Calculated properties

compound & symmetry & theory & formation energy per atom [eV per atom] & observed \\
\hline
magnesium chromite (MgCr2O4) & Fd-3m & PBEsol & -2.24 & formation enthalpy -1778 kJ/mol (298 K, Kubaschewski's thermochemical tables) \\
B2 titanium nickelide & Pm-3m & RPBE & -0.35 & formation enthalpy -67 kJ/mol (B2) \\
BaGd2CuO5 & Pnma & BLYP & -2.75 & - \\
AlB2-type hafnium diboride & P6/mmm & HSE06 & -1.09 & formation enthalpy -328.5 kJ/mol (298 K, fluorine bomb calorimetry) \\